Relaxed structures from a DFT study of K on Al's site in MgAl2O4 (Fd-3m)

They can include metastable forms and reference structures, such as a clean host or a free molecule. Learned potentials proposed many of the starting structures, and made any amorphous part.

A periodic cell (Al23KMg12O48, charge -1, atomic moments summing to 0.9 μB), relaxed in DD-RSH-CAM with forces of up to 0.21 eV/Å left:
84
Lattice="-8.0847 -4.0424 4.0424 -4.0424 4.0424 8.0847 -4.0424 8.0847 -4.0424" pbc="T T T"
Al -3.986 6.12 -1.96
Al -6.066 8.074 -2.005
O -5.919 6.158 -1.926
O -3.778 4.298 -1.774
O -9.911 4.02 -0.159
Al -8.018 4.044 -0.064
O -5.987 7.952 -0.109
Al -2.025 2.013 0.012
O -7.937 5.88 0.01
Al -6.066 6.054 -0.015
O -4.181 6.23 -0.026
O -3.926 1.907 0.125
O -6.128 4.146 0.101
Mg -7.065 1.025 1.027
Mg -11.198 4.952 0.952
Mg -7.102 9.076 0.992
O -8.343 7.818 1.716
O -7.938 4.096 1.796
O -3.93 0.11 1.91
O -2.139 1.91 1.919
O -6.212 5.943 1.906
Al -8.179 5.988 1.929
O -10.103 1.991 1.986
Al -4.034 2.023 2.027
Al -6.065 4.035 2.005
O -10.102 6.076 2.032
O -5.928 2.132 2.136
O -4.149 3.942 2.14
O -8.196 -0.101 2.16
Al -10.075 0.094 2.204
O -12.274 3.964 2.217
Mg -4.957 6.961 2.934
Mg -5.046 -1.005 3.076
Mg -9.032 3.183 3.094
O -8.341 5.744 3.768
O -10.298 7.825 3.799
O -8.22 -1.936 3.9
O -4.146 2.141 3.925
O -5.933 3.922 3.93
O -9.931 -0.118 4.014
Al -4.037 4.032 4.042
Al -10.163 6.002 3.972
K -7.966 8.042 3.997
Al -8.076 0.011 4.057
O -6.251 0.13 4.09
Al -6.061 2.019 4.052
Al -12.176 4.044 4.085
O -7.966 1.961 4.167
O -10.314 4.106 4.2
O -12.098 5.896 4.186
O -7.823 10.382 4.294
Mg -11.116 1.018 5.04
Mg -7.098 5.02 5.037
Mg -11.101 9.054 5.021
O -8.011 0.13 5.901
O -3.936 4.175 5.94
O -10.212 5.953 5.943
Al -6.106 -0.083 6.015
O -6.163 1.891 5.959
O -12.022 4.167 5.995
Al -8.077 2.017 6.07
Al -10.108 4.053 6.071
Al -12.135 6.051 6.061
O -12.231 7.934 6.138
O -10.002 2.133 6.203
O -8.192 3.916 6.202
O -14.072 6.169 6.23
O -5.987 6.229 6.161
Mg -9.06 -1.008 7.074
Mg -5.038 3.042 7.088
Mg -9.057 7.084 7.067
O -8.193 2.129 7.984
O -9.987 3.934 7.986
O -12.213 6.192 7.964
Al -10.09 2.025 8.093
Al -8.084 4.037 8.096
O -10.216 0.11 8.197
O -12.004 1.9 8.197
O -6.183 4.164 8.198
Al -14.107 6.256 8.162
O -13.821 4.256 8.307
O -10.22 1.928 9.979
Al -10.096 0.013 10.09
Al -12.14 2.031 10.099

A periodic cell (Al23KMg12O48, atomic moments summing to 1.7 μB), relaxed in DD-RSH-CAM with forces of up to 0.27 eV/Å left:
84
Lattice="-8.0847 -4.0424 4.0424 -4.0424 4.0424 8.0847 -4.0424 8.0847 -4.0424" pbc="T T T"
Al -3.995 6.099 -1.967
Al -6.065 8.073 -2.012
O -5.918 6.152 -1.924
O -3.778 4.279 -1.755
O -9.922 4.014 -0.15
Al -8.037 4.041 -0.069
O -5.987 7.95 -0.113
Al -2.013 2.015 0.03
O -7.952 5.89 -0.021
Al -6.057 6.059 -0.033
O -4.167 6.234 -0.023
O -3.926 1.909 0.124
O -6.162 4.156 0.117
Mg -7.063 1.019 1.028
Mg -11.18 4.969 0.971
Mg -7.101 9.087 0.984
O -8.331 7.83 1.748
Al -8.173 6.032 1.8
O -3.931 0.112 1.904
O -2.143 1.904 1.919
O -7.978 4.158 1.854
O -6.238 5.968 1.901
O -10.121 1.959 1.967
Al -4.042 2.025 2.022
Al -6.075 4.047 2.014
O -5.945 2.148 2.133
O -4.167 3.951 2.134
O -10.056 6.08 2.074
O -8.187 -0.102 2.166
Al -10.069 0.076 2.22
O -12.26 3.955 2.206
Mg -4.94 6.967 2.915
Mg -5.063 -0.993 3.034
Mg -9.059 3.097 3.069
O -8.294 5.742 3.827
O -10.276 7.835 3.813
O -8.203 -1.938 3.914
O -4.157 2.145 3.917
O -5.94 3.926 3.924
O -9.921 -0.12 4.029
Al -6.066 2.014 4.045
Al -4.035 4.036 4.037
Al -10.297 6.043 3.977
K -7.941 7.957 4.033
Al -8.069 0.001 4.063
O -6.239 0.125 4.101
Al -12.182 4.041 4.067
O -7.969 1.951 4.167
O -10.255 4.169 4.161
O -12.129 5.905 4.17
O -7.829 10.305 4.281
Mg -11.116 1.007 5.041
Mg -11.111 9.07 5.023
Mg -6.973 4.935 5.165
O -8.002 0.126 5.912
O -3.944 4.173 5.94
O -10.224 5.98 5.915
Al -6.1 -0.046 6.021
O -6.165 1.906 5.956
O -12.007 4.177 5.963
Al -8.083 2.013 6.069
Al -10.102 4.067 6.064
Al -12.155 6.057 6.067
O -12.239 7.936 6.135
O -10.007 2.149 6.184
O -8.201 3.92 6.202
O -14.068 6.162 6.229
O -5.969 6.228 6.178
Mg -9.098 -0.991 7.06
Mg -5.023 3.022 7.102
Mg -9.075 7.088 7.09
O -8.204 2.133 7.977
O -9.993 3.945 7.973
O -12.211 6.2 7.973
Al -10.1 2.031 8.084
Al -8.088 4.04 8.103
O -10.227 0.116 8.195
O -12.01 1.904 8.197
O -6.18 4.162 8.19
Al -14.115 6.241 8.15
O -13.81 4.241 8.305
O -10.227 1.924 9.973
Al -10.102 0.014 10.087
Al -12.127 2.034 10.107

A periodic cell (Al23KMg12O48, charge +2, atomic moments summing to 3.5 μB), relaxed in DD-RSH-CAM with forces of up to 0.23 eV/Å left:
84
Lattice="-8.0847 -4.0424 4.0424 -4.0424 4.0424 8.0847 -4.0424 8.0847 -4.0424" pbc="T T T"
O -5.842 6.144 -1.936
Al -3.946 6.217 -1.839
O -3.827 4.234 -1.671
O -9.972 3.897 -0.103
O -5.965 7.942 -0.129
Al -2.017 2.036 -0.009
Al -8.057 4.041 -0.027
O -7.967 5.91 -0.001
Al -6.054 6.057 0.003
O -4.143 6.205 -0.029
O -3.92 1.895 0.115
O -6.173 4.181 0.124
Mg -7.039 0.988 1.019
Mg -11.138 5.031 0.96
Mg -7.087 9.075 0.997
Al -8.116 6.064 1.84
O -3.906 0.093 1.894
O -2.141 1.912 1.887
O -7.98 4.185 1.888
O -6.214 5.988 1.903
O -8.31 7.86 1.877
Al -9.924 0.035 2.034
Al -2.017 0.023 2.01
O -10.188 1.948 1.961
Al -4.034 2.025 2.021
Al -6.054 4.066 2.028
O -5.938 2.154 2.109
O -4.153 3.939 2.134
O -10.044 6.133 2.104
O -8.116 -0.119 2.167
O -12.228 3.975 2.177
Mg -5.061 -0.991 2.998
Mg -5.038 7.091 3.046
Mg -9.043 3.05 3.054
O -8.298 5.795 3.83
O -10.456 7.889 3.827
O -8.203 -1.92 3.914
O -9.963 -0.096 3.925
O -4.148 2.126 3.913
O -5.931 3.916 3.929
Al -10.287 5.907 3.947
Al -8.072 -0.002 4.031
Al -6.053 2.021 4.006
Al -4.021 4.041 4.023
O -6.209 0.116 4.074
Al -12.194 4.041 4.111
O -10.26 4.106 4.145
O -12.097 5.919 4.144
O -7.955 1.917 4.162
K -8.239 8.084 4.197
O -5.919 8.307 4.268
O -7.871 10.372 4.256
Mg -11.086 1.001 5.09
Mg -6.974 4.958 5.129
Mg -11.256 9.216 5.179
O -10.191 5.981 5.843
Al -6.075 -0.039 5.882
O -7.966 0.092 5.922
O -6.152 1.863 5.949
O -3.927 4.166 5.932
O -11.996 4.182 5.967
Al -8.075 2.004 6.061
Al -10.093 4.017 6.061
Al -12.129 6.067 6.055
Al -14.154 8.058 6.056
O -9.97 2.127 6.186
O -8.18 3.91 6.175
O -14.029 6.137 6.214
O -5.948 6.218 6.153
O -12.249 7.943 6.175
Mg -9.131 -1.004 7.045
Mg -5.129 3.124 6.975
Mg -9.22 6.95 7.215
O -8.198 2.144 7.964
O -9.976 3.945 7.95
O -12.125 6.215 7.968
Al -10.104 2.014 8.079
Al -8.082 4.041 8.084
Al -13.966 6.061 8.117
O -10.217 0.1 8.197
O -11.997 1.914 8.192
O -6.173 4.171 8.182
O -10.193 1.885 9.983
Al -12.089 2.018 10.097

A periodic cell (Al23KMg12O48, charge +1, atomic moments summing to 2.6 μB), relaxed in DD-RSH-CAM with forces of up to 0.25 eV/Å left:
84
Lattice="-8.0847 -4.0424 4.0424 -4.0424 4.0424 8.0847 -4.0424 8.0847 -4.0424" pbc="T T T"
Al -3.958 6.252 -1.981
O -5.884 6.179 -1.931
O -3.827 4.244 -1.671
O -9.919 3.953 -0.135
O -4.151 6.2 -0.081
O -5.982 7.952 -0.111
Al -2.014 2.034 -0.009
Al -8.065 4.035 -0.043
O -7.958 5.912 -0.005
Al -6.048 6.061 -0.02
O -3.926 1.901 0.11
O -6.174 4.178 0.117
Mg -11.144 4.978 0.948
Mg -7.076 1.003 1.004
Mg -7.101 9.08 1.014
Al -8.117 6.051 1.831
O -3.922 0.108 1.89
O -2.156 1.921 1.888
O -7.971 4.181 1.886
O -6.206 5.985 1.897
O -8.311 7.843 1.87
Al -2.027 0.029 2.019
Al -9.917 0.068 2.044
O -10.156 1.95 1.998
Al -4.044 2.031 2.016
Al -6.056 4.069 2.019
O -5.947 2.154 2.107
O -4.155 3.945 2.127
O -10.049 6.116 2.103
O -8.105 -0.12 2.183
O -12.258 4.024 2.212
Mg -5.061 -0.995 3.001
Mg -5.045 7.101 3.05
Mg -9.032 3.054 3.062
O -8.294 5.749 3.83
O -10.433 7.88 3.827
O -8.197 -1.93 3.922
O -9.943 -0.101 3.947
O -4.151 2.13 3.911
O -5.93 3.919 3.922
Al -10.287 5.896 3.948
Al -8.065 -0.009 4.042
Al -6.049 2.026 4.019
Al -4.025 4.044 4.029
O -6.203 0.12 4.082
Al -12.201 4.031 4.092
O -7.945 1.918 4.176
O -10.261 4.097 4.151
O -12.095 5.924 4.152
K -8.196 7.993 4.211
O -5.886 8.309 4.282
O -7.855 10.307 4.299
Mg -11.097 1.017 5.061
Mg -6.95 4.942 5.156
Mg -11.231 9.216 5.16
O -10.189 5.971 5.847
Al -6.065 -0.04 5.894
O -7.955 0.094 5.935
O -3.936 4.168 5.935
O -6.139 1.872 5.96
O -12.003 4.173 5.956
Al -8.061 2.008 6.069
Al -10.1 4.019 6.058
Al -12.15 6.064 6.066
O -12.234 7.945 6.145
Al -14.148 8.068 6.055
O -9.972 2.125 6.183
O -8.187 3.911 6.178
O -14.041 6.157 6.194
O -5.946 6.231 6.161
Mg -9.13 -1.01 7.048
Mg -5.015 3.037 7.096
Mg -9.214 6.963 7.199
O -9.986 3.95 7.948
O -8.202 2.147 7.965
O -12.154 6.221 7.953
Al -10.109 2.019 8.076
Al -8.081 4.045 8.082
Al -14.107 6.094 8.122
O -10.223 0.107 8.188
O -12.003 1.915 8.189
O -6.178 4.175 8.177
O -10.198 1.899 9.971
Al -12.096 2.017 10.102

A periodic cell (Al23KMg12O48, atomic moments summing to 1.7 μB), relaxed in HSE06:
84
Lattice="-8.0847 -4.0424 4.0424 -4.0424 4.0424 8.0847 -4.0424 8.0847 -4.0424" pbc="T T T"
Al -3.999 6.1 -1.968
Al -6.069 8.078 -2.015
O -5.926 6.161 -1.926
O -3.799 4.277 -1.751
O -9.925 4.007 -0.14
Al -8.035 4.041 -0.068
O -5.995 7.963 -0.111
Al -2.018 2.013 0.021
O -7.95 5.891 -0.014
Al -6.06 6.065 -0.023
O -4.173 6.238 -0.025
O -3.929 1.904 0.118
O -6.153 4.156 0.115
Mg -7.066 1.019 1.022
Mg -11.18 4.974 0.962
Mg -7.099 9.097 0.99
Al -8.174 6.029 1.824
O -8.321 7.839 1.751
O -3.936 0.109 1.911
O -2.136 1.907 1.918
O -7.969 4.143 1.861
O -6.232 5.972 1.918
O -10.129 1.976 1.973
Al -4.042 2.025 2.019
Al -6.066 4.049 2.015
O -8.186 -0.1 2.148
O -5.95 2.146 2.126
O -4.156 3.952 2.127
O -10.065 6.083 2.068
Al -10.078 0.082 2.199
O -12.259 3.963 2.194
Mg -4.959 6.992 2.945
Mg -5.058 -0.996 3.041
Mg -9.051 3.098 3.073
O -8.316 5.731 3.818
O -10.264 7.855 3.823
O -8.205 -1.934 3.906
O -4.155 2.144 3.918
O -5.943 3.934 3.924
O -9.925 -0.118 4.027
Al -6.063 2.018 4.04
Al -4.033 4.035 4.037
Al -10.272 6.043 3.977
K -7.947 7.952 4.039
Al -8.072 0.001 4.063
O -6.234 0.123 4.093
Al -12.186 4.045 4.068
O -7.967 1.948 4.17
O -10.246 4.153 4.165
O -12.118 5.91 4.169
O -7.843 10.281 4.27
Mg -11.12 1.011 5.033
Mg -11.107 9.083 5.032
Mg -6.997 4.952 5.141
O -7.997 0.118 5.923
O -3.944 4.158 5.946
O -10.208 5.975 5.92
Al -6.093 -0.045 6.019
O -6.16 1.904 5.956
O -12.008 4.176 5.971
Al -8.084 2.013 6.072
Al -10.101 4.059 6.07
Al -12.147 6.06 6.064
O -12.234 7.944 6.13
O -10.009 2.14 6.179
O -8.201 3.926 6.196
O -14.066 6.16 6.219
O -5.977 6.224 6.168
Mg -9.094 -0.996 7.06
Mg -5.029 3.015 7.096
Mg -9.08 7.08 7.09
O -8.199 2.133 7.979
O -10.001 3.943 7.979
O -12.201 6.198 7.967
Al -10.1 2.025 8.085
Al -8.088 4.038 8.102
O -10.217 0.107 8.193
O -12.012 1.901 8.198
O -6.176 4.152 8.188
Al -14.111 6.217 8.152
O -13.817 4.258 8.319
O -10.217 1.92 9.985
Al -10.103 0.01 10.09
Al -12.127 2.026 10.102

A periodic cell (Al23KMg12O48, charge +1, atomic moments summing to 2.6 μB), relaxed in HSE06:
84
Lattice="-8.0847 -4.0424 4.0424 -4.0424 4.0424 8.0847 -4.0424 8.0847 -4.0424" pbc="T T T"
Al -3.961 6.23 -1.982
O -5.893 6.167 -1.934
O -3.815 4.261 -1.673
O -9.931 3.962 -0.132
O -4.156 6.191 -0.077
O -5.985 7.954 -0.108
Al -2.019 2.024 -0.004
Al -8.065 4.04 -0.049
O -7.956 5.913 0.008
Al -6.054 6.059 -0.017
O -3.924 1.9 0.114
O -6.169 4.17 0.121
Mg -11.154 4.985 0.946
Mg -7.078 1.008 1.006
Mg -7.09 9.091 1.015
O -3.926 0.1 1.902
O -2.142 1.915 1.902
O -7.965 4.163 1.904
O -6.197 5.977 1.907
Al -8.116 6.055 1.857
O -8.295 7.867 1.88
Al -2.028 0.019 2.018
Al -9.941 0.073 2.049
O -10.152 1.965 1.985
Al -4.039 2.024 2.022
Al -6.047 4.061 2.026
O -5.949 2.143 2.114
O -4.147 3.941 2.123
O -10.049 6.111 2.078
O -8.113 -0.115 2.178
O -12.254 4.016 2.204
Mg -5.058 -1.001 3.011
Mg -5.043 7.088 3.039
Mg -9.038 3.059 3.076
O -8.289 5.741 3.794
O -10.413 7.872 3.801
O -8.206 -1.924 3.919
O -4.147 2.131 3.92
O -5.933 3.926 3.924
Al -10.258 5.911 3.937
O -9.96 -0.1 3.956
Al -8.064 -0.008 4.04
Al -6.048 2.025 4.025
Al -4.024 4.042 4.033
O -6.2 0.113 4.091
Al -12.196 4.034 4.091
O -7.951 1.917 4.178
O -10.265 4.092 4.156
O -12.09 5.926 4.156
K -8.179 7.986 4.207
O -5.889 8.295 4.269
O -7.868 10.285 4.28
Mg -11.103 1.017 5.062
Mg -6.978 4.964 5.126
Mg -11.203 9.188 5.117
Al -6.065 -0.04 5.92
O -3.936 4.159 5.943
O -10.175 5.981 5.853
O -7.971 0.098 5.952
O -6.147 1.883 5.959
O -12.005 4.174 5.967
Al -8.07 2.02 6.071
Al -10.1 4.028 6.063
Al -12.141 6.071 6.064
O -12.231 7.956 6.134
O -9.986 2.131 6.176
O -8.19 3.927 6.174
O -14.045 6.163 6.19
O -5.958 6.227 6.158
Mg -9.123 -1.012 7.061
Mg -5.026 3.032 7.084
Mg -9.186 6.982 7.184
O -8.202 2.149 7.964
O -9.992 3.956 7.958
O -12.16 6.221 7.954
Al -10.112 2.023 8.076
Al -8.082 4.045 8.087
Al -14.108 6.097 8.117
O -10.214 0.108 8.187
O -12.01 1.912 8.188
O -6.173 4.159 8.179
O -10.201 1.906 9.979
Al -10.106 -0.008 10.096
Al -12.105 2.016 10.098

A periodic cell (Al23KMg12O48, charge +2, atomic moments summing to 3.5 μB), relaxed in HSE06:
84
Lattice="-8.0847 -4.0424 4.0424 -4.0424 4.0424 8.0847 -4.0424 8.0847 -4.0424" pbc="T T T"
O -5.846 6.127 -1.949
Al -3.932 6.204 -1.861
O -3.792 4.245 -1.668
O -9.994 3.913 -0.11
O -5.976 7.941 -0.126
Al -2.025 2.02 -0.004
Al -8.051 4.041 -0.032
O -7.966 5.906 0.008
Al -6.053 6.052 -0.002
O -4.147 6.204 -0.029
O -3.92 1.892 0.118
O -6.166 4.17 0.127
Mg -7.048 0.996 1.019
Mg -11.159 5.03 0.959
Mg -7.077 9.086 0.999
O -3.913 0.086 1.903
O -2.133 1.906 1.899
O -7.974 4.169 1.91
O -6.204 5.978 1.908
Al -8.113 6.069 1.862
O -8.294 7.882 1.888
Al -9.946 0.039 2.032
Al -2.021 0.011 2.01
O -10.161 1.957 1.961
Al -4.032 2.018 2.026
Al -6.043 4.057 2.033
O -5.943 2.144 2.116
O -4.147 3.936 2.127
O -10.044 6.125 2.078
O -8.123 -0.115 2.163
O -12.235 3.981 2.177
Mg -5.06 -0.999 3.007
Mg -5.04 7.08 3.036
Mg -9.042 3.051 3.075
O -8.296 5.778 3.794
O -10.458 7.879 3.793
O -8.214 -1.915 3.913
O -9.984 -0.099 3.939
O -4.143 2.128 3.923
O -5.935 3.925 3.929
Al -10.265 5.92 3.934
Al -8.067 -0.002 4.026
Al -6.047 2.023 4.016
Al -4.023 4.041 4.024
O -6.204 0.112 4.082
Al -12.195 4.041 4.111
O -12.097 5.92 4.148
O -7.954 1.911 4.174
O -10.261 4.101 4.152
K -8.244 8.083 4.203
O -5.929 8.284 4.253
O -7.835 10.388 4.254
Mg -11.097 1.007 5.087
Mg -6.995 4.978 5.107
Mg -11.235 9.19 5.138
O -10.177 5.997 5.847
Al -6.073 -0.042 5.905
O -7.98 0.096 5.943
O -3.928 4.157 5.936
O -6.152 1.87 5.956
O -12 4.183 5.977
Al -8.079 2.019 6.068
Al -10.093 4.028 6.065
Al -12.124 6.072 6.055
O -9.983 2.134 6.176
O -8.183 3.929 6.172
O -14.034 6.146 6.205
O -5.955 6.212 6.153
O -12.253 7.954 6.168
Mg -5.105 3.104 6.997
Mg -9.128 -1.01 7.056
Mg -9.179 6.976 7.195
O -8.202 2.147 7.963
O -9.986 3.953 7.957
O -12.134 6.219 7.968
Al -10.109 2.021 8.076
Al -8.085 4.041 8.087
Al -13.988 6.055 8.114
O -10.211 0.103 8.19
O -12.007 1.911 8.186
O -6.17 4.153 8.185
O -10.2 1.896 9.987
Al -10.117 -0.018 10.087
Al -12.1 2.016 10.091

A periodic cell (Al23KMg12O48, charge +1, atomic moments summing to 2.6 μB), relaxed in DD-RSH-CAM with forces of up to 0.33 eV/Å left:
84
Lattice="-8.0847 -4.0424 4.0424 -4.0424 4.0424 8.0847 -4.0424 8.0847 -4.0424" pbc="T T T"
O -5.847 6.154 -1.938
Al -3.947 6.227 -1.84
O -3.827 4.243 -1.694
O -9.97 3.901 -0.112
O -5.954 7.952 -0.121
Al -2.025 2.031 -0.022
Al -8.041 4.047 -0.019
O -7.952 5.903 0.027
Al -6.065 6.061 0.023
O -4.151 6.2 -0.031
O -3.921 1.892 0.12
O -6.143 4.179 0.109
Mg -11.147 5.028 0.949
Mg -7.042 0.992 1.019
Mg -7.091 9.066 1.005
O -7.948 4.128 1.836
O -8.325 7.857 1.843
O -3.904 0.089 1.904
O -2.139 1.914 1.89
O -6.193 5.966 1.914
Al -9.936 0.037 2.024
Al -2.014 0.02 2.018
O -10.186 1.965 1.966
Al -4.031 2.02 2.027
Al -6.054 4.055 2.022
Al -8.122 6.03 1.98
O -5.926 2.139 2.115
O -4.143 3.932 2.139
O -10.082 6.131 2.072
O -8.123 -0.123 2.162
O -12.233 3.984 2.178
Mg -5.045 -1.006 3.035
Mg -9.033 3.103 3.06
Mg -5.055 7.086 3.059
O -8.341 5.859 3.812
O -10.455 7.88 3.828
O -8.217 -1.921 3.903
O -9.976 -0.098 3.915
O -4.146 2.125 3.921
O -5.933 3.915 3.938
Al -8.084 0.007 4.024
Al -6.059 2.023 4.012
Al -4.027 4.038 4.027
Al -10.145 5.872 3.958
O -6.225 0.118 4.062
Al -12.175 4.05 4.117
O -7.963 1.927 4.155
O -10.294 4.057 4.176
O -12.045 5.924 4.153
K -8.249 8.171 4.151
O -5.91 8.324 4.269
O -7.871 10.417 4.253
Mg -7.096 5.046 5.016
Mg -11.09 1.007 5.088
Mg -11.239 9.204 5.173
Al -6.087 -0.072 5.875
O -7.99 0.099 5.901
O -6.159 1.85 5.947
O -3.92 4.162 5.932
O -10.195 5.945 5.885
O -12.014 4.171 5.984
Al -12.106 6.063 6.049
Al -8.074 2.007 6.057
Al -10.103 4.011 6.07
O -5.958 6.209 6.14
Al -14.145 8.055 6.057
O -9.972 2.119 6.2
O -8.176 3.907 6.18
O -14.022 6.14 6.207
O -12.242 7.946 6.176
Mg -5.155 3.139 6.951
Mg -9.101 -1.02 7.056
Mg -9.201 6.951 7.19
O -8.194 2.138 7.969
O -9.973 3.931 7.967
O -12.121 6.212 7.959
Al -10.099 2.008 8.089
Al -8.081 4.036 8.083
Al -13.957 6.074 8.118
O -10.209 0.093 8.199
O -11.994 1.909 8.195
O -6.176 4.17 8.189
O -10.19 1.885 9.992
Al -12.102 2.013 10.093

A periodic cell (Al23KMg12O48, charge +2, atomic moments summing to 3.5 μB), relaxed in DD-RSH-CAM with forces of up to 0.16 eV/Å left:
84
Lattice="-8.0847 -4.0424 4.0424 -4.0424 4.0424 8.0847 -4.0424 8.0847 -4.0424" pbc="T T T"
Al -6.068 8.058 -2.029
O -5.909 6.137 -1.905
Al -4.006 6.06 -1.842
O -9.946 3.977 -0.106
Al -8.013 4.041 -0.07
O -5.949 7.942 -0.124
Al -2.027 2.018 0.036
O -7.98 5.919 0.027
Al -6.068 6.066 -0.005
O -4.156 6.215 -0.002
O -3.932 1.913 0.127
O -6.157 4.181 0.127
Mg -6.943 9.216 0.869
Mg -7.035 1.001 1.037
Mg -11.163 5.029 0.987
O -8.295 7.889 1.666
Al -8.176 5.906 1.839
O -3.928 0.1 1.907
O -10.16 1.947 1.935
O -2.14 1.885 1.932
O -7.977 4.104 1.864
O -6.279 5.979 1.933
Al -4.045 2.014 2.02
Al -6.063 4.016 2.03
O -4.173 3.945 2.148
O -10.018 6.133 2.077
O -8.198 -0.098 2.162
Al -10.09 0.036 2.202
O -5.938 2.126 2.153
O -12.228 3.896 2.152
Mg -4.91 6.95 2.902
Mg -5.078 -1.004 2.994
Mg -9.071 3.053 3.079
O -8.295 5.795 3.828
O -10.248 7.861 3.814
O -8.21 -1.921 3.92
O -4.159 2.143 3.925
O -5.948 3.911 3.945
K -7.926 8.083 3.884
O -9.956 -0.12 4.01
Al -6.062 2.005 4.049
Al -4.04 4.041 4.041
Al -10.284 6.064 4.006
Al -8.093 -0.001 4.052
Al -12.15 4.041 4.066
O -10.236 4.186 4.144
O -6.203 0.094 4.157
O -7.961 1.918 4.168
O -12.125 5.909 4.157
O -7.869 10.371 4.253
Mg -11.126 9.076 5.037
Mg -11.105 0.989 5.082
Mg -6.995 4.961 5.148
O -8.051 0.117 5.914
O -10.221 5.987 5.91
Al -6.243 -0.04 6.049
O -6.177 1.862 5.971
O -12.001 4.182 5.951
O -3.943 4.17 5.95
Al -8.119 2.022 6.071
Al -10.097 4.066 6.07
Al -12.121 6.058 6.069
O -10.015 2.154 6.184
O -8.195 3.916 6.193
O -5.97 6.219 6.178
O -12.252 7.943 6.159
O -7.855 8.305 6.206
O -14.059 6.146 6.28
Mg -5.147 3.12 6.997
Mg -9.124 -0.991 7.063
Mg -9.078 7.091 7.085
O -8.211 2.126 7.976
O -9.99 3.939 7.972
O -12.153 6.205 7.981
Al -10.103 2.025 8.089
Al -8.101 4.041 8.103
O -10.23 0.093 8.217
O -12.008 1.895 8.203
O -6.192 4.165 8.196
Al -13.965 6.218 8.177
O -13.792 4.235 8.295
O -10.236 1.913 9.982
Al -10.113 0.023 10.107
Al -12.132 2.034 10.106
